DFT results

orthorhombic magnesium silicon nitride (#33), -1% biaxial strain in the (100) plane | HSE06@PBE | computed smallest valence-to-conduction band gap at the same k-point 6.064 eV [experiment: MgSiN2 (Pna21): smallest direct gap = 6.35 eV (film, optical transmittance)]
berndtite (tin disulfide) (#164), -2.4% biaxial strain in the (0001) plane | revPBE+D3(BJ) | computed smallest valence-to-conduction band gap at the same k-point 1.841 eV [experiment: unstrained SnS2 (CdI2 type (C6), P-3m1): smallest direct gap = 2.88 eV (direct transition, optical absorption)]
Cu2Cd3Sn3O8 (#5) | PBEsol | computed smallest valence-to-conduction band gap at the same k-point 0.728 eV
ScAl3B2N6 (#156), at 8 GPa | PBEsol | computed smallest valence-to-conduction band gap at the same k-point 3.036 eV
zinc-blende CuCl (F-43m) | GW (G₀W₀@PBE) | computed smallest valence-to-conduction band gap at the same k-point 1.330 eV [experiment: band gap = 3.31 eV]
zinc-blende gallium nitride, at 2 GPa | HSE06@PBE | computed smallest valence-to-conduction band gap at the same k-point 3.110 eV [experiment: GaN (zincblende, F-43m) at ambient pressure: band gap = 3.3 eV (0 K)]
MgPbO2, sheet | HSE06 | computed smallest valence-to-conduction band gap at the same k-point 4.216 eV
Sc2Ge2Se5 (P-3m1) | revPBE | computed smallest valence-to-conduction band gap at the same k-point 0.800 eV
Ta3NbO10 (Pm) | PBE+rVV10L | computed smallest valence-to-conduction band gap at the same k-point 2.678 eV
ScSb3Se3Te3 (#8), at 2 GPa | LDA | computed smallest valence-to-conduction band gap at the same k-point 0.564 eV
MgZnSSe (P3m1), at 3 GPa | PBEsol+U | computed smallest valence-to-conduction band gap at the same k-point 2.266 eV
CuGaSSe (#9) | HSE06+D3(BJ)-ATM | computed smallest valence-to-conduction band gap at the same k-point 1.529 eV [experiment: CuGaSSe (I-42d): band gap = 2.08 eV (experimental value quoted from Samanta)]
HfPtS4 (#10) | GW (G₀W₀@PBE) | computed smallest valence-to-conduction band gap at the same k-point 1.547 eV
Ga2InBN4 (#6) | vdW-DF | computed smallest valence-to-conduction band gap at the same k-point 1.526 eV
WMoSeTe3 (#156), at 3 GPa | LDA | computed smallest valence-to-conduction band gap at the same k-point 0.869 eV
Ga2TeSe, 2D form, +2% uniaxial strain along a shortest lattice vector | r2SCAN | computed smallest valence-to-conduction band gap at the same k-point 1.536 eV